compound  space group  case  method  remark  result  experimental value
ZnV2O6  C2  -3% uniaxial strain along [100], other dimensions held  DFT (PBEsol)  -  calculated electronic band gap 2.54 eV  ZnV2O6 (C2): optical gap = 2.09 eV (from a Tauc plot for an indirect gap, at an unstated temperature, by diffuse reflectance, on a powder)
La<sub>3</sub>Ca<sub>3</sub>As<sub>2</sub>PS<sub>3</sub>  #8  -  r²SCAN+D3(BJ)  -  volume 26.1 Å^3/atom  -
Al<sub>2</sub>Co<sub>3</sub>Nb  #123  -  MACE-MPA-0 (machine-learned potential)  -  volume 12.6 Å^3/atom  -
PtNiOCl<sub>2</sub>  #15  -  MACE-MPA-0 (machine-learned potential)  doubtful: it relaxed to a cell whose proportions differ from the given one's by over 8%  lowest zone-centre optic mode frequency (negative when imaginary) 43.84 cm-1  -
Rh<sub>2</sub>MnTa  #123  -  DFT (r2SCAN)  -  magnetic moment per atom 1.14 Bohr magnetons per atom  -
C6H8N2O2  P21/c  at 3 GPa  r²SCAN+D3(BJ)  -  cell length a 3.650 Å; cell length b 8.643 Å; length of lattice vector c 8.572 Å; mass density 1.746 g/cm³; average nearest-neighbor distance 1.160 Å; shortest bond length from C to its first coordination sphere 1.081 Å  C6H8N2O2 (P21/c): a = 3.997, b = 8.918, c = 8.925 Å (single crystal, 173 K, single-crystal X-ray diffraction, on the paper's own axes)
Pt<sub>3</sub>Ta  #221  -  DFT (PBEsol)  -  near-Fermi-level density of states (DOS, window half-width ≈ 0.2 eV) 1.260 states/eV per atom; mean Fermi speed 2.566 10⁵ m/s; G<sub>VRH</sub> 81.51 GPa; Young's modulus (Voigt–Reuss–Hill average) 223.7 GPa; elastic stiffness constant C<sub>11</sub> 403.9 GPa; elastic stiffness constant C<sub>12</sub> 235.8 GPa  -
C<sub>18</sub>H<sub>10</sub>S<sub>4</sub>  #2  at 2 GPa  r²SCAN+rVV10  -  electron effective mass 0.98 m0  -
AlHgZr<sub>2</sub>  #38  -  RPA@r²SCAN  -  E<sub>f</sub> -0.32 eV/atom  -
VRuFe2  P4/mmm  -  RPA@PBEsol  doubtful: it includes the strain energy of another functional's geometry  E<sub>f</sub> -0.01 eV/atom  -
CoIrTi<sub>6</sub>  #139  +4.5% shear strain between [110] and [001]  DFT (PBEsol)  -  magnetic moment per atom 0.07 Bohr magnetons per atom  -
Ge<sub>6</sub>Si<sub>5</sub>C<sub>5</sub>  #8  at 6 GPa  DFT (PBEsol)  -  cell length a 13.50 Å; cell length b 3.043 Å; length of lattice vector c 12.52 Å; mass density 4.779 g/cm³; average nearest-neighbor distance 1.921 Å; shortest bond length from Si to its first coordination sphere 1.841 Å  -